According to DFT (PBEsol), rock salt BaSe (Fm3̄m, cubic) has a Voigt–Reuss–Hill shear modulus of 22.82 GPa, a Hill-averaged Young's modulus of 57.62 GPa, a c11 of 93.92 GPa, a c12 of 13.74 GPa, a c44 of 15.36 GPa and a highest phonon frequency at q = 0 for the cell used in the calculation of 118.4 cm-1.

According to DFT (PBE), WRuGe₂ (Fm3̄m, cubic) has an average volume per atom of 14.9 Å³ per atom.

At the DFT (PBEsol) level, rhombohedral Al₄C₃ (uniaxially strained by +1.6% along [0001]) shows a Voigt–Reuss–Hill shear modulus of 111.7 GPa, a Hill-averaged Young's modulus of 271.1 GPa, a c11 of 328.8 GPa, a c12 of 118.0 GPa and a c13 of 48.03 GPa.

At the r2SCAN meta-GGA level, TiWCo₆ (P6̄m2, hexagonal) shows an average volume per atom of 11.2 Å³ per atom.

At the DFT (PBEsol) level, InTe (Fm-3m) (-3% biaxial strain in the (111) plane) shows a resistivity–mean free path product in the basal plane of 11.84 10⁻¹⁶ Ω m², a ρ_0 × λ (∥ c) of 10.51 10⁻¹⁶ Ω m² and an average in-plane stress (σ_xx + σ_yy)/2 (tensile > 0) of -2.096 GPa.

According to PET-OMAD-S (machine-learned potential), MgZnTe₂ (P4̄m2, tetragonal) (+1% biaxial strain parallel to (001)) has a directionally averaged lattice thermal conductivity κ_L at 300 K of 10.42 W/(m·K), a lattice contribution to the thermal conductivity normal to the c axis at 300 K of 11.06 W/(m·K), a c-axis component of the lattice thermal conductivity tensor at 300 K of 9.151 W/(m·K) and a lattice thermal conductivity (κ_xx + κ_yy + κ_zz)/3 at 300 K with one isotope per element of 10.75 W/(m·K).

According to DFT (PBE), CdSe (Cmc2₁, orthorhombic) has an average volume per atom of 29.6 Å³ per atom. Measurements on CdSe (P63mc) find a volume of 28.05 Å³/atom (diffraction).

At the DFT (PBEsol) level, HfRu (Pm3̄m, cubic) (using the TiRu cell parameters) shows an average nearest-neighbor distance ⟨d_NN⟩ of 2.638 angstrom and an average distance from the Hf site to its 8 nearest neighbors of 2.638 angstrom.

At the PET-OMAD-S (machine-learned potential) level, VRuN (P4/nmm) shows a Voigt–Reuss–Hill shear modulus of 152.5 GPa, a Hill-averaged Young's modulus of 390.5 GPa, a c11 of 492.5 GPa, a c12 of 248.7 GPa, a c13 of 175.3 GPa and a c33 of 490.9 GPa.

At the DFT (PBEsol) level, parascandolaite (KMgF₃) shows a lowest zone-centre optic mode frequency (negative when imaginary) of 143.2 cm-1.

At the GFN1-xTB (tight binding) level, W (Im-3m) (-2% biaxial strain in the (111) plane) shows an average volume per atom of 16.7 Å³ per atom. In experiments on unstrained W (Im-3m), the volume is 15.85 Å³/atom (298 K, diffraction).

According to PET-OMat-S (machine-learned potential), LiPd (P6̄m2, hexagonal) has a lowest zone-centre optic mode frequency (negative when imaginary) of 175.7 cm-1.

At the SevenNet-l3i5 (machine-learned potential) level, ScAlN₂ (P3m1, trigonal) (+0.8% biaxial strain parallel to (0001)) shows an average volume per atom of 12.7 Å³ per atom.

At the PET-OMAD-S (machine-learned potential) level, BAl₂P₂As (I4̄m2, tetragonal) shows an average volume per atom of 17.9 Å³ per atom.

According to DFT (PBEsol), tetragonal rutile SnO₂ (uniaxially strained by +0.5% along [001]) has a length of lattice vector a of 4.764 angstrom, a unit cell dimension c of 3.233 angstrom, a crystallographic density D_x of 6.821 g/cm³, an average nearest-neighbor distance ⟨d_NN⟩ of 2.065 angstrom, a minimum first-shell distance around O of 2.065 angstrom and a distance from O to its farthest first-shell neighbor of 2.077 angstrom. Experiment gives unstrained SnO2 (cassiterite, P42/mnm) a = 4.73, c = 3.18 Å and a density of 7 g/cm³ (synthetic).

According to DFT (PBEsol), TiRu2Ta (P4/mmm) has a D(E) averaged from about 0.2 eV below to about 0.2 eV above E_F of 0.838 states/eV per atom, a mean Fermi speed of 3.403 10⁵ m/s, a Voigt–Reuss–Hill shear modulus of 80.71 GPa, a Hill-averaged Young's modulus of 218.9 GPa, a c11 of 367.6 GPa and a c12 of 175.2 GPa.

At the DFT (PBEsol) level, HfMoVC₂ (R3m, rhombohedral) shows a formation energy from the elements of -0.51 eV per atom.

At the rSCAN level, HfPtSi (F4̄3m, cubic) shows an average volume per atom of 18.6 Å³ per atom. Experiment gives HfPtSi (Pnma) a volume of 15.91 Å³/atom (diffraction).

At the PET-MAD-S 1.6 (machine-learned potential) level, AgGaSn (R3m) shows a lowest zone-centre optic mode frequency (negative when imaginary) of 32.42 cm-1.

At the DFT (PBEsol) level, rutile RuO₂ (-1.5% biaxial strain parallel to (001)) shows a ρ(300 K) of 34.0 μΩ-cm. As measured, unstrained RuO2 (P42/mnm) has a resistivity of 35.2 μΩ cm (295 K).

According to DFT (PBEsol), Si₂GeC (P4̄m2, tetragonal) has an average volume per atom of 14.9 Å³ per atom.

According to GW (G0W0@PBE), ScAuO₂ (P6₃/mmc, hexagonal) has a calculated band-gap energy of 2.84 eV.

At the LAK level, GaAlBP₃ (P3m1, trigonal) shows a calculated direct gap E_g,dir of 1.663 eV.

At the GW (G0W0@LDA) level, wurtzite ZnS shows a calculated direct gap E_g,dir of 3.468 eV. Measurements on it find a band gap of 3.91 eV (2H, 2 K, gap at Gamma).